Calculated properties

At the r2SCAN meta-GGA level, Na2RhP2 in P4/mbm shows an electric field gradient V_zz at Na of -1.15 ×10²¹ V/m², a (V_xx − V_yy)/V_zz at the Na site of 0.79, an absolute value of eQV_zz/h at the sodium nucleus of 2.89 MHz, a highest Na NQR frequency of 1.59 MHz, an electric field gradient V_zz at Rh of 5.32 ×10²¹ V/m² and a (V_xx − V_yy)/V_zz at the Rh site of 0.00.
At the r2SCAN meta-GGA level, ScFe22B6 in Fm-3m, no. 225 shows a Drude plasma energy ħΩ_p of 2.33 eV, an rms Fermi velocity ⟨v_F²⟩^(1/2) of 2.29 ×10⁵ m/s, a bulk resistivity × electron mean free path of 26.6 ×10⁻¹⁶ Ω m² and a current spin polarisation P of 50 %.
According to r2SCAN meta-GGA, Fe2Ni3Pt2 in C2/m, no. 12 has a Drude plasma energy ħΩ_p of 5.06 eV, an rms Fermi velocity ⟨v_F²⟩^(1/2) of 3.70 ×10⁵ m/s, a bulk resistivity × electron mean free path of 10.1 ×10⁻¹⁶ Ω m², a ħω_p,min of 4.60 eV, a largest principal plasma frequency of 5.56 eV and a resistivity–mean free path product along the best axis of 8.26 ×10⁻¹⁶ Ω m².
According to r2SCAN meta-GGA, Y3MoB7 in Cmcm, no. 63 has a Drude plasma energy ħΩ_p of 1.56 eV, an rms Fermi velocity ⟨v_F²⟩^(1/2) of 2.69 ×10⁵ m/s, a bulk resistivity × electron mean free path of 59.4 ×10⁻¹⁶ Ω m², a ħω_p,min of 1.36 eV, a largest principal plasma frequency of 1.82 eV and a resistivity–mean free path product along the best axis of 44.9 ×10⁻¹⁶ Ω m².
At the r2SCAN meta-GGA level, Y2TiMnSi2 in P-4m2, no. 115 shows an interband part of Im ε(ω) at a photon energy of 0.5 eV of 25, an interband part of Im ε(ω) at a photon energy of 0.75 eV of 27, an interband part of Im ε(ω) at a photon energy of 1 eV of 19, an interband part of Im ε(ω) at a photon energy of 1.25 eV of 20, an interband part of Im ε(ω) at a photon energy of 1.5 eV of 18 and an interband part of Im ε(ω) at a photon energy of 2 eV of 15.
At the r2SCAN meta-GGA level, Bi4NbO8Br in Pbcn, no. 60 shows an O 2p PDOS per atom integrated over occupied states of 4.9, an oxygen 2p band centre (filled states only, valence band top at zero) of -2.35 eV, a Br 4p PDOS per atom integrated over occupied states of 5.6 and a bromine 4p band centre (filled states only, valence band top at zero) of -1.57 eV.
According to r2SCAN meta-GGA, LuNiAl2 in Cmcm, no. 63 has a calculated electronic band gap of 0.00 eV.
At the r2SCAN meta-GGA level, Ta2NbAl in P4/mmm shows an incompressibility of 181 GPa.
According to r2SCAN meta-GGA, Mg2Hf2Pt3 in R-3m, no. 166 has a NN Hf–Pt separation of 2.71 Å and a NN Mg–Pt separation of 2.72 Å.
Experimentally, YBiO3 (defective fluorite-type cubic, Fm-3m) has a smallest direct gap of 3.6 eV (film, spectroscopic ellipsometry and optical transmission). At the GW (G0W0@r2SCAN) level, YBiO3 in R3c, no. 161 shows a calculated electronic band gap of 4.66 eV.
According to r2SCAN shifted to the HSE06 gap, Ta2Co2GaSb in I-42d, no. 122 has a calculated absorption onset relative to the band gap of 0.37 eV, a direct absorption onset at α = 10 μm⁻¹ of 2.11 eV, an optical absorption coefficient for vertical transitions at a wavelength of 589 nm of 9.9 per μm and an ideal PCE at 0.5 μm absorber thickness (direct transitions only) of 23.1 %.
At the r2SCAN meta-GGA level, Sc2NiB6 in Pbam, no. 55 shows a ΔE_f of -0.71 eV per atom.
At the r2SCAN meta-GGA level, CsKB8O12F2 in P321 shows a V/N of 12.0 Å³ per atom.
According to r2SCAN meta-GGA, Sr12Ag6Al in Im-3, no. 204 has an interband part of Im ε(ω) at a photon energy of 3 eV of 4.7 and an interband part of Im ε(ω) at a photon energy of 5 eV of 2.3.
According to r2SCAN meta-GGA, YAm2O6 in Immm, no. 71 has a calculated electronic band gap of 0.00 eV.
According to r2SCAN meta-GGA, NaPTeO5 in P-1 has a NN P–O separation of 1.50 Å, a NN Te–O separation of 1.92 Å and a NN Na–O separation of 2.30 Å.